First-principles data

| Formula | Space group | Case | measured | Theory | Remark | Result |
|---|---|---|---|---|---|---|
| Ga1 Mn1 Sn1(100) surface | P4/nmm | 4.0 Å slab | - | LDA | - | nearest-neighbor distance averaged over all atoms 2.519 angstrom; vertical distance between the film's topmost and bottommost nuclei 2.985 angstrom; shortest interatomic contact 2.432 angstrom |
| Mo1 S2 Se6 W3 | P3m1 | As at the Se position (As_{Se}) (site 3 of 6), 16.7% As-doped | - | vdW-DF-cx | - | calculated E_gap (HOMO-LUMO) 0.000 eV |
| CdI2-type MgCl2 | - | nanosheet, 3 monolayers | - | PBE0 | - | valence band maximum below the vacuum level 9.4 eV |
| WTe2 | Pmn21 | sheet, 2 layers | WTe2 (Pmn21): work function = 4.9 eV ((001) face, laser ARPES) | PBE | - | work function φ 3.7 eV |
| Ca1 O2 Zn1 | Cmmm | - | - | PBE | doubtful: it includes the strain energy of another functional's geometry | formation energy -2.1 eV/atom |
| Fe1 Pb1 Ru2(110) surface | Fm-3m | 8.8 Å slab | - | PBEsol | - | work function φ 4.5 eV |
| PdAu2Cu3Sn6 | R3 | - | - | WC | - | electronic DOS in a window of about ±0.4 eV centered on the Fermi energy 0.342 states/eV per atom |
| Li2 N2 Sn1(10-11) surface | P-3m1 | 10.1 Å slab | - | PBE | - | specific surface energy 0.7 J m⁻² |
| Hg3 S2 Se2 Zn1 | Pm | - | - | PET-MAD-S 1.6 (machine-learned potential) | - | Debye temperature (elastic) 170.4 K |
| O4 Pb3 Sn1 | Pmm2 | nanosheet, 1L nanosheet | - | rev-vdW-DF2 | doubtful | valence band maximum below the vacuum level 5.0 eV |
| Al1 C1 In1 Te1(11-20) surface | R3m | 7.2 Å slab | - | PBEsol | - | EA 4.2 eV |
| graphite (C) | P6_3/mmc | - | volume = 8.82 Å³/atom (diffraction) | vdW-DF-cx | - | atomic volume 9 Å^3/atom |